orthorhombic LaTeO (Cmce), +1.5% biaxial strain in the (001) plane, other dimensions held by SevenNet-l3i5 (machine-learned potential) → strain energy Es 4.920 meV atom⁻¹, average in-plane normal stress (+ tensile, − compressive) 2.170 GPa
tetragonal trimanganese dinitride (Mn3N2) (I4/mmm), +2% biaxial strain in the (001) plane, other dimensions held by OFR2 (remark: not the ground state; doubtful: a control may not isolate what it is meant to, or may not be quite as described) → total magnetic moment per atom 1.67 Bohr magnetons per atom
hexagonal NbMo2Se4Te2 (P-6m2), +1.6% uniaxial strain along [11-20] by HSE06+D3(BJ) → total magnetic moment per atom 0.09 Bohr magnetons per atom
CaIrO3-type aluminium oxide (Cmcm), at 4.5 GPa by DFT (r2SCAN) → calculated energy gap 5.82 eV [measured: Al2O3 (α, R-3c) at ambient pressure: band gap 8.7 eV (single crystal)]
tetragonal CaNi2Sb2 (P4/nmm) by hybrid DFT (HSE06) → calculated energy gap 0.00 eV
monoclinic Ni4CuAgIn6 (P2/m) by DFT (r2SCAN) → volume per atom 18.1 Å3/atom
Al4SiC4 (P63mc), -1% uniaxial strain along [0001] by hybrid DFT (HSE06) → calculated minimum direct energy gap 2.697 eV, strain energy Es 1.420 meV atom⁻¹, σ_uniaxial (tensile > 0) -4.067 GPa [measured: unstrained Al4SiC4 (hexagonal wurtzite-type Al4SiC4, P63mc): smallest direct gap 3.2 eV (phase modulated spectroscopic ellipsometry)]
V5PtC2 (Immm) by DFT (PBEsol) → calculated energy gap 0.00 eV
monoclinic ordered Ba2AuAs0.5P0.5 (P2/m) by DFT (PBEsol) (remark: without LO-TO splitting) → highest-frequency Γ mode without LO–TO splitting 191 cm-1
MnNi7 (Im-3m), on the lattice of MnFe7 by DFT (PBEsol) → total magnetic moment per atom 0.90 Bohr magnetons per atom
tetragonal ZnLuAlSe4 (I-4), at 4 GPa by hybrid DFT (HSE06) → calculated minimum direct energy gap 2.791 eV, median optical excitation energy 5.589 eV
hexagonal Sc3Zn4Si2 (P-62m) by hybrid DFT (HSE06) → volume per atom 16.7 Å3/atom